Formula  Symmetry  System  Method  Remark  Result  lab value
In3Ga4Sb6As  Cm  -  PET-OMat-S (machine-learned potential)  -  volume 31.7 Å³/atom  -
HfZrSeTe5  Pm  -  HSE06+D3(BJ)  -  calculated band gap 0.00 eV  -
Ir-Ni compound IrNi5  C2/m  +0.8% [001] uniaxial strain  PET-OMat-S (machine-learned potential)  -  volume 11.5 Å³/atom  -
manganese iron zirconium germanide MnFeZrGe2  I-4m2  +1% (110) biaxial strain  CHGNet 0.3.0 (machine-learned potential)  -  energy relative to the unstrained cell 1.537 meV/atom; mean in-plane stress, positive in tension 1.573 GPa  -
Hf-Ni-Co compound Hf8NiCo3  P4/mmm  +0.75% (001) biaxial strain  r2SCAN  -  lattice constant a 3.191 Å; lattice constant c 21.09 Å; density 12.86 g/cm³; mean distance to the nearest neighbour 2.760 Å; shortest distance from Hf to its first shell of neighbours 2.745 Å; longest distance from Hf to its first shell of neighbours 3.193 Å  -
cesium copper cobalt fluoride Cs2CuCo3F12  R-3m  -  PBE+U  -  net moment 0.67 μB/atom  -
diniobium carbide  Pnnm  -  revTPSS  doubtful: it includes the strain energy of another functional's geometry  energy of formation -0.61 eV/atom  Nb2C (phase not stated): formation enthalpy -194.97 kJ/mol, or -0.67359 eV/atom (298 K)
Ce-Rh-Al compound Ce2Rh3Al  R-3m  lattice fixed to that of La2Rh3Al  r2SCAN  doubtful  shear modulus (Hill average) 37.35 GPa; Young's modulus (Hill average) 97.34 GPa; elastic constant C11 161.5 GPa; elastic constant C12 29.57 GPa; elastic constant C13 47.45 GPa; elastic constant C33 171.9 GPa  -
thallium manganese tin telluride Tl2MnSnTe4  I-42m  biaxially strained by +2% in the (001) plane, cell otherwise fixed  HSE06  -  calculated band gap 1.22 eV  -
Ba-Ir-Au compound Ba2IrAu  R3m  +1.2% (0001) biaxial strain  r2SCAN  -  calculated band gap 0.00 eV  -
osmium tetroxide  I-42m  -  sX-LDA  -  volume 14.5 Å³/atom  OsO4 (C2): volume 16.43 Å³/atom (diffraction)
CaMgP2Te3Se3  P1  -  HSE06+D3  -  lattice constant a 6.741 Å; lattice constant b 6.855 Å; lattice constant c 8.128 Å; density 4.243 g/cm³; mean distance to the nearest neighbour 2.396 Å  -
Nb6Mn7  R-3m  -  PET-OMat-S (machine-learned potential)  -  shear modulus (Hill average) 54.46 GPa; Young's modulus (Hill average) 148.3 GPa; elastic constant C11 250.6 GPa; elastic constant C12 150.8 GPa; elastic constant C13 138.2 GPa; elastic constant C33 258.3 GPa  -
Ti-Rh-Co-Cd compound TiRhCoCd  F-43m  -  HSE06  -  density of states within about 0.4 eV of the Fermi level 0.194 states/eV per atom  -
Zr-Au-Al compound Zr2AuAl3  R-3m  -  HSE12  -  calculated band gap 0.00 eV  -
Cd4HgSTe4  Cm  -  PET-OMAD-S (machine-learned potential)  without LO-TO splitting  top optical phonon 252 cm-1  -
lead tin selenide Pb5SnSe6  P-3m1  +2% (11-20) biaxial strain  mTASK  -  calculated smallest direct gap 1.242 eV  -
Ti-V-Cr compound TiV4Cr  F-43m  -  PBEsol  -  lowest optical phonon at the zone centre (negative if imaginary) 156.8 cm⁻¹  -
Fe-Co-Pt compound FeCo9Pt2  P3m1  +2% (11-20) biaxial strain  PBEsol  -  volume 11.8 Å³/atom  -
La-Pd-Zn compound LaPd2Zn2  I4/mmm  -  HSE06  -  calculated band gap 0.00 eV  -
carbon dioxide phase III  -  at 2 GPa  HISS  -  calculated smallest direct gap 10.22 eV; hole mass (harmonic mean over directions) 2.302 m_e  -
strontium iron lead oxide Sr2FePbO6  I4/m  -  LDA+SOC  not the ground state  density of states within about 0.2 eV of the Fermi level 0.439 states/eV per atom; largest spin moment on one atom 2.361 μB; largest orbital moment on one atom, in size 0.024 μB  -
calcium tin oxide Ca3SnO5  I4/mcm  -  r2SCAN  -  density 4.208 g/cm³; mean distance to the nearest neighbour 2.140 Å; lattice constant a 6.524 Å; lattice constant c 11.83 Å; mean distance from the Sn site to its 4 nearest neighbours 1.932 Å  -
hafnium diselenide  Pca2_1  -  BLYP  -  calculated smallest direct gap 1.177 eV  HfSe2 (1T, P-3m1): smallest direct gap 2.02 eV (reflectivity)